Simulation summary

We ran PBE on the (111) surface of Cu2O (Pn-3m) (5.0 Å film) and found that its IP is 5.23 eV. When it is measured, the ionisation energy is 5.62 eV (cuprite, simple cubic, (111) face, 300 K, photoemission with 6 eV laser light).
We ran HSE06 on tetragonal zirconium titanate (ZrTiO₄) (I4̄m2) and found that its calculated VBM–CBM gap is 3.68 eV. Measurements on ZrTiO4 (alloy, Pbcn) find a band gap of 3.65 eV (diffuse reflectance at room temperature).
When orthorhombic SrNiO₂ (Cmcm) is calculated with rVV10+U, the electronic DOS in a window of about ±0.4 eV centered on the Fermi energy is 0.241 states/eV per atom, the spin polarization near EF is -17.91 % and the largest local spin magnetic moment μ_spin is 1.170 μB.
When the point defect V_Zr⁰ in tetragonal ZrNbO₄ (P4̄m2) (24-site supercell) is calculated with PBE (remark: doubtful), the electronic DOS in a window of about ±0.4 eV centered on the Fermi energy is 0.000 states/eV per atom.
We ran MACE-MPA-0 (machine-learned potential) on a rhombohedral GaAlO₃(112̄0) slab (R3c) (7.3 Å thick) and found that its surface energy is 1.54 J/m2.
We ran PBE on an orthorhombic TiPtSi(001) slab (Pnma) (7.4 Å thick) and found that its E_vac − EF is 4.23 eV.
We ran r²SCAN+D3(BJ) on Se substituting for Te (3-fold site) in rhombohedral Sb2Te3 (R-3m) (1 in 21) and found that its a-axis lattice constant is 4.268 angstrom, its average distance from the dopant site to its 3 nearest neighbors is 2.812 angstrom and its change in average atomic volume is -0.799 %.
We ran PBE on trigonal CdHgZnS₃ (P3m1) and found that its C13 is 38.28 GPa, its C33 is 102.3 GPa and its C44 is 17.40 GPa.